{"formula": "Sc-Pd-Sn compound ScPdSn", "sg": "F4̄3m, cubic", "case": "constrained to the ThPdSn lattice", "xc": "LDA", "lowest Γ-point phonon frequency excluding acoustic modes (imaginary reported as negative) [cm⁻¹]": 96.62}
{"formula": "β-tin Si", "xc": "GFN1-xTB (tight binding)", "V/N [Å³ per atom]": 17, "measured": "Si (Fd-3m): volume 20.02 Å³/atom (diffraction)"}
{"formula": "ZrMoSi4", "sg": "Cmme", "xc": "PET-OMAD-S (machine-learned potential)", "lowest Γ-point phonon frequency excluding acoustic modes (imaginary reported as negative) [cm⁻¹]": 103.1}
{"formula": "ScGe₂SbTe₅", "sg": "P3m1, trigonal", "case": "biaxial ε_∥ = +2%, (0001) plane", "xc": "LDA", "strain energy E_s [meV per atom]": 5.952, "average in-plane stress (tensile positive) [GPa]": 1.693}
{"formula": "Pb3Si5", "sg": "P1", "case": "on the lattice of Sn3Si5", "xc": "PBEsol", "DOS within ~0.2 eV of E_F [states/eV per atom]": 0.469}
{"formula": "silver nickel vanadium oxide (Ag₂Ni₃VO₈)", "sg": "Cc, monoclinic", "xc": "PBE+U", "V/N [Å³ per atom]": 11}
{"formula": "rutile SnO₂", "case": "+2% strain along [001], no Poisson relaxation", "xc": "rigid-ion Morse (force field)", "lowest Γ-point phonon frequency excluding acoustic modes (imaginary reported as negative) [cm⁻¹]": 168.8}
{"formula": "tantalum niobium oxide (TaNbO₅)", "sg": "P2₁/m, monoclinic", "case": "biaxial ε_∥ = +3.6%, (001) plane", "xc": "SevenNet-l3i5 (machine-learned potential)", "strain energy E_s [meV per atom]": 40.34, "average in-plane stress (tensile positive) [GPa]": 12.62}
{"formula": "BaSrInBiSe₆", "sg": "F4̄3m, cubic", "xc": "PBE", "DOS within ~0.2 eV of E_F [states/eV per atom]": 0.687}
{"formula": "ZrWMo2S8", "sg": "Pmm2", "case": "+2% uniaxial strain along [100]", "xc": "TPSS", "remark": "doubtful: the average over energy may be far from the value at the Fermi level itself, and can even change the other way", "DOS within ~0.4 eV of E_F [states/eV per atom]": 0.299}
{"formula": "SrAg2Hg", "sg": "Cmcm", "case": "+1.2% uniaxial strain along [001]", "xc": "CHGNet 0.3.0 (machine-learned potential)", "strain energy E_s [meV per atom]": 0.229, "uniaxial tensile stress (negative in compression) [GPa]": 0.236}
{"formula": "tungsten molybdenum telluride (WMo₃Te₈)", "sg": "Pm, monoclinic", "case": "biaxial ε_∥ = +1.5%, (001) plane", "xc": "PBE+D3(BJ)", "unit cell dimension a [Å]": 6.404, "unit-cell edge length b [Å]": 3.520, "c-axis lattice parameter [Å]": 13.09, "volumetric mass density [g cm⁻³]": 8.422, "average nearest-neighbor distance ⟨d_NN⟩ [Å]": 2.730, "minimum distance from Mo to its nearest neighbors [Å]": 2.694}
{"formula": "Cs₂LiAsBr₆", "sg": "P4/mmm, tetragonal", "xc": "WC", "remark": "doubtful", "DOS within ~0.2 eV of E_F [states/eV per atom]": 0.137}
{"formula": "PbSn3Ge4", "sg": "Amm2", "xc": "GFN1-xTB (tight binding)", "bulk modulus K [GPa]": 63}
{"formula": "MgGeN2", "sg": "P3m1", "xc": "PBE+D3(BJ)", "V/N [Å³ per atom]": 12}
{"formula": "Mg5Zn2O7", "sg": "I4/mmm", "case": "-2.4% uniaxial strain along [001]", "xc": "PBE", "mean lateral strain ε_lat [%]": 0.756}